[PBE] TiV3O8 (Pmmm): density of states within about 0.4 eV of the Fermi level = 0.502 states/eV per atom, spin polarisation near the Fermi level = 89.96 %, largest spin moment on one atom = 0.863 μB, energy relative to the Immm order = 2.305 meV/atom
[PW91] NbW2C3 (P3m1), P3m1 order with 17% unlike pairs: density of states within about 0.4 eV of the Fermi level = 0.527 states/eV per atom
[LDA] GeSc4Te7 (P-3m1): calculated band gap = 0.19 eV
[PBE] Sn₂ScTaO₆ (Fm3̄m), external pressure of 20 GPa: volume = 12.3 Å³/atom
[PBEsol] ScVMo2 (P2/m), +3% biaxial strain in the (010) plane, other dimensions held: mean distance to the nearest neighbour = 2.665 Å, shortest distance from V to its first shell of neighbours = 2.630 Å, longest distance from V to its first shell of neighbours = 3.281 Å
[r²SCAN+rVV10] B1 TaC: elastic constant C44 = 190.8 GPa [measured: C44 = 153 GPa (B1, single crystal, ultrasonics)]
[PET-OMat-S (machine-learned potential)] Fe6PtNi5 (P4/mmm) (remark: without LO-TO splitting): highest zone-center phonon = 274 cm-1
[HSE06@PBE] matlockite-type PbFBr: calculated smallest direct gap = 3.434 eV
[PBE] MgSiN2 (P3m1), +1.5% biaxial strain in the (0001) plane (remark: without LO-TO splitting): highest zone-center phonon = 1012 cm-1 [measured: unstrained MgSiN2 (wurtzite-derived orthorhombic, Pna21): highest zone-centre phonon = 1026 cm⁻¹ (powder, Raman)]
[PET-OMat-S (machine-learned potential)] Zr₅C₃Si₂ (R3̄m): bulk modulus = 154 GPa
[SevenNet-0 (machine-learned potential)] Ca₃Zr₃Sn₂C₂ (P4̄m2), +0.5% isotropic strain within the (100) plane: volume = 21.2 Å³/atom
[PBE] In₂GaAlO₆ (P6̄m2), (0001) in-plane biaxial strain of +2%, no out-of-plane cell relaxation (remark: without LO-TO splitting): highest zone-center phonon = 669 cm-1
[MACE-MPA-0 (machine-learned potential)] Ca₂LaIrO₆ (R3̄): shear modulus (Hill average) = 46.45 GPa, Young's modulus (Hill average) = 123.3 GPa, elastic constant C11 = 201.7 GPa, elastic constant C12 = 99.25 GPa, elastic constant C13 = 79.01 GPa, elastic constant C33 = 162.1 GPa
[PBEsol] AgBiS2 (R-3m), +1.2% uniaxial strain along [11-20]: lattice constant c = 18.37 Å, density = 7.431 g/cm³, mean distance to the nearest neighbour = 2.730 Å, shortest distance from Bi to its first shell of neighbours = 2.826 Å, longest distance from Bi to its first shell of neighbours = 2.832 Å, mean transverse strain = -0.468 % [measured: unstrained AgBiS2 (matildite, P-3m1): density = 6.99 g/cm³ (calculated from cell, X-ray); unstrained AgBiS2 (β, matildite, R-3m): a = 4.07, c = 19.06 Å]
[LDA] CaRuO2Se (P4/mmm), at 5 GPa (remark: doubtful): magnetic moment = 0.00 μB/atom
[PBE] Li₂TaVO₆ (R3̄), using the Li₂TaPO₆ cell parameters: mean distance to the nearest neighbour = 1.860 Å, mean distance from the V site to its 6 nearest neighbours = 1.845 Å
[PBEsol] ordered In₀.₅Ga₀.₅S, 2D slab (remark: doubtful): electron affinity = 4.50 eV
[SevenNet-0+D3(BJ) (machine-learned potential)] TiNiSi (F-43m): shear modulus (Hill average) = 43.00 GPa, Young's modulus (Hill average) = 118.5 GPa, elastic constant C11 = 228.2 GPa, elastic constant C12 = 129.2 GPa, elastic constant C44 = 39.15 GPa, Poisson's ratio (Hill average) = 0.378
[PBE+U] Pr2Ni2O5 (Pbam): formation energy = -2.52 eV/atom
[r²SCAN] W3MoS7Te, sheet, +1.2% biaxial strain in its plane: hole mass (harmonic mean over directions) = 1.988 m_e, energy relative to the unstrained cell = 4.336 meV/atom, mean in-plane stress, positive in tension = 1.984 N/m
[AM05] BaCaTi₂O₆ (P4/mmm): electron effective mass = 0.57 m_e
[PBEsol] delta-WN (P6̄m2), +3.6% shear deformation between [112̄0] and [0001]: density of states within about 0.2 eV of the Fermi level = 0.504 states/eV per atom, mean Fermi velocity = 7.044 10⁵ m/s, energy relative to the unstrained cell = 5.191 meV/atom, shear stress = 4.605 GPa
[PBEsol] C-type La₂O₃: formation energy = -3.48 eV/atom [measured: La2O3 (P-3m1): formation enthalpy = -1795 kJ/mol]
[PET-OMat-S (machine-learned potential)] B20 NiSi (P213), -1% biaxial strain in the (001) plane: energy relative to the unstrained cell = 0.995 meV/atom, mean in-plane stress, positive in tension = -1.340 GPa